First-principles data

Compound, Space group, System, Functional, Cell volume per atom [Å^3/atom], experiment
γ-titanium aluminide, "P4/mmm, No. 123", under 6 GPa, EAM (force field), 16.1, -
orthorhombic PbGeSTe, "Pmmn, No. 59", -, PET-OMAD-S (machine-learned potential), 25.6, -
monoclinic RhBi2, -, -, SevenNet-0 (machine-learned potential), 25.5, volume 24.14 Å³/atom (diffraction)
osbornite (titanium nitride), -, -, LAK, 9.8, volume 9.49 Å³/atom (diffraction)